Calculated properties

Q: What does DFT (PBEsol) give for TiNbSiGe (space group #25) ((001) in-plane biaxial strain of -1%)?
A: The cell volume per atom is 15.3 Å^3/atom.

Q: What does DFT (PBE) give for the tin germanide SnGe₅ (space group #12)?
A: The cell volume per atom is 25.8 Å^3/atom.

Q: What does SevenNet-l3i5 (machine-learned potential) give for the W-Co compound WCo₇ (space group #123)?
A: The cell volume per atom is 11.4 Å^3/atom.

Task: estimate the PBE+D3(BJ) result for NiTe2 (space group P63/mmc).
Answer: cell volume per atom 22.5 Å^3/atom
Experiment gives NiTe2 (P-3m1) a volume of 22.94 Å³/atom (diffraction).